With BEEF-vdW, we obtain for the (001) surface of CrRu2 (C2/m) (18.1 Å film) a total magnetic moment per atom of 0.18 μB per atom.
Calculations on the (110) surface of CeHg (Pm-3m) (8.0 Å film) with DFT (PBEsol) yield a total magnetic moment per atom of 0.65 μB per atom.
Calculations on MnCoO₄ (C2/m) with HSE06+D3(BJ) yield a total magnetic moment per atom of 0.67 μB per atom.
With DFT (PBEsol), we obtain for the (010) surface of Mn3Ru2CoAs3 (Amm2) (16.5 Å film) a total magnetic moment per atom of 1.27 μB per atom.
With HSE12, we obtain for the Ta₂RuFe₃(101̄0) surface (P6₃/mmc) (thickness t = 12.4 Å) a total magnetic moment per atom of 1.52 μB per atom.
Calculations on the Hf₅MnSb₂(1 0 1) surface (I4/mcm) (thickness t = 12.2 Å) with DFT (PBEsol) yield a total magnetic moment per atom of 0.10 μB per atom.
Calculations on Co₃Ni₈ (C2/m) with DFT (LDA) yield a total magnetic moment per atom of 0.89 μB per atom.
With DFT (r2SCAN), we obtain for Fe₆ZrGe₄ (R3̄m) (remark: not the ground state) a total magnetic moment per atom of 1.48 μB per atom.
With DFT (PBEsol), we obtain for LaMnFeSi₂ (I4̄m2) a total magnetic moment per atom of 0.51 μB per atom.
Calculations on Co₆Pd₂FeNi (Amm2) with DFT (PBEsol) yield a total magnetic moment per atom of 1.39 μB per atom.
With DFT (PBEsol), we obtain for the (100) surface of PdNi4 (C2/m) (10.8 Å film) a total magnetic moment per atom of 0.60 μB per atom.
As measured, CdVO3 (Pnma) has a net moment of 0.2 μB/atom (roughly, at 2 K, by SQUID magnetometry, on a polycrystal). With DFT (r2SCAN), we obtain for CdVO₃ (Pnma) a total magnetic moment per atom of 0.20 μB per atom.
Calculations on TaMnRuGa (F4̄3m) with DFT (LDA) yield a total magnetic moment per atom of 0.20 μB per atom.
With DFT (r2SCAN), we obtain for the (10-10) surface of ZnRhF6 (R-3) (7.2 Å film) a total magnetic moment per atom of 0.12 μB per atom.
Calculations on the (10-11) surface of HfMn6Sn6 (P6/mmm) (4.1 Å film) with DFT (PBEsol) yield a total magnetic moment per atom of 1.45 μB per atom.
Calculations on the VNbO₄(0 1 0) surface (Pbcn) (thickness t = 17.2 Å) with WC yield a total magnetic moment per atom of 0.33 μB per atom.
With DFT (r2SCAN), we obtain for the HfCo₂Ga₅(1 0 0) surface (I4/mmm) (thickness t = 9.8 Å) a total magnetic moment per atom of 0.11 μB per atom.
With r²SCAN+rVV10, we obtain for LiMnF₄ (P2₁/c) a total magnetic moment per atom of 0.67 μB per atom.
With hybrid DFT (HSE06), we obtain for the (100) surface of ZrFe4Si2 (P42/mnm) (6.8 Å film) a total magnetic moment per atom of 1.55 μB per atom.
With HSE06+D3(BJ), we obtain for 1T-vanadium diselenide a total magnetic moment per atom of 0.36 μB per atom.
With DFT (PBEsol), we obtain for a (100)-cut slab of Y₂GaSi₂ (film thickness ~8 Å, plane indexed on the ordered lattice, Tb replacing the outermost Y atoms) a total magnetic moment per atom of 1.19 μB per atom.
Calculations on the Fe₂CoNi₃(0 1 0) surface (Cmmm) (thickness t = 15.7 Å) with hybrid DFT (HSE06) yield a total magnetic moment per atom of 1.75 μB per atom.
Calculations on a (001)-cut slab of iron(II) fluoride (around 10 Å in thickness) with DFT (r2SCAN) (remark: not the ground state) yield a total magnetic moment per atom of 1.33 μB per atom.
With hybrid DFT (HSE06), we obtain for EuRu₂Si₂ (I4/mmm) a total magnetic moment per atom of 1.40 μB per atom.